| Crystal | Space group | System | Theory | Cell volume per atom [Å^3/atom] | experiment |
|---|---|---|---|---|---|
| CuTiO₃ (copper titanate) | P1̄ | - | r2SCAN+U | 10.5 | - |
| Ga₁₅AlN₁₆ | Im3̄m | - | r2SCANh | 9.2 | - |
| Ca₃Co₁₆AlO₃₂ | C2 | - | r2SCAN+U | 11.1 | - |
| delta-gallium(II) selenide | P6₃mc | - | HSE06+D3 | 23.6 | volume = 24.41 Å³/atom (diffraction) |
| SiAsS | P-1 | - | r²SCAN | 24.7 | - |
| Hg15Cd16ZnO32 | C2/m | - | r2SCANh | 15.8 | - |
| Y3U2Ru4 | C2/m | - | r²SCAN | 22.1 | - |
| Ba₂₄MnVW₆O₄₈ | Fm3̄m | spin-restricted | HSE06 | 17.0 | - |
| Tl₆MgCl₈ | Fm3̄m | - | HSEsol | 32.9 | - |
| Ti₆Ga₂O | C2/m | spin-restricted | r²SCAN | 14.7 | - |
| Lu4(Te4O10)(SO4)4 | P-1 | - | r²SCAN | 14.6 | volume = 14.28 Å³/atom (100 K, diffraction) |
| Cu₃SI | Pnma | - | r2SCAN+rVV10 | 19.2 | - |